{"compound": "ZnMoN2", "space_group": "P63/mmc", "system": "-0.5% biaxial strain in the (0001) plane", "method": "PBEsol", "average volume per atom [Å³ per atom]": 10}
{"compound": "TiSiO4", "space_group": "Pnc2", "method": "r2SCAN", "average volume per atom [Å³ per atom]": 9}
{"compound": "Sn2S3Te", "space_group": "P-3m1", "system": "-0.5% biaxial strain in the (0001) plane", "method": "HSE06+D3(BJ)", "average volume per atom [Å³ per atom]": 24}
{"compound": "Re3Sn", "space_group": "Pm-3n", "method": "r²SCAN-L", "average volume per atom [Å³ per atom]": 16}
{"compound": "W3In", "space_group": "Pm-3n", "method": "MACE-MPA-0 (machine-learned potential)", "average volume per atom [Å³ per atom]": 17}
{"compound": "GaAlB2N4", "space_group": "R3m", "system": "at 10 GPa", "method": "r2SCAN", "average volume per atom [Å³ per atom]": 8}
{"compound": "chalcopyrite silver aluminum telluride", "method": "HSE06", "average volume per atom [Å³ per atom]": 31, "measured": "volume = 29.31 Å³/atom (diffraction)"}
{"compound": "BaTiN2", "space_group": "P4/nmm", "method": "PBEsol", "average volume per atom [Å³ per atom]": 16}
{"compound": "Cd2SO", "space_group": "P-4m2", "method": "PBEsol", "average volume per atom [Å³ per atom]": 20}
{"compound": "In2GaBSb2P2", "space_group": "Pmm2", "method": "r²SCAN+SOC", "average volume per atom [Å³ per atom]": 24}
{"compound": "GaS", "space_group": "R-3m", "system": "-2% uniaxial strain along [11-20]", "method": "r²SCAN+D3(BJ)", "average volume per atom [Å³ per atom]": 21, "measured": "unstrained GaS (P63/mmc): volume = 21.57 Å³/atom (diffraction)"}
{"compound": "LiLa2CuO2S2", "space_group": "P-4m2", "system": "-1.6% biaxial strain in the (100) plane", "method": "SevenNet-0 (machine-learned potential)", "average volume per atom [Å³ per atom]": 17}
{"compound": "nitrogen", "space_group": "C2221", "method": "r²SCAN+D3(BJ)-ATM", "average volume per atom [Å³ per atom]": 22}
{"compound": "In2SnSTe2", "space_group": "P3m1", "method": "optB88-vdW", "average volume per atom [Å³ per atom]": 29}
{"compound": "ScInGa2N4", "space_group": "Cm", "method": "HSE12s", "average volume per atom [Å³ per atom]": 11}
{"compound": "In2NP", "space_group": "P3m1", "system": "-0.75% biaxial strain in the (0001) plane", "method": "r2SCAN", "average volume per atom [Å³ per atom]": 20}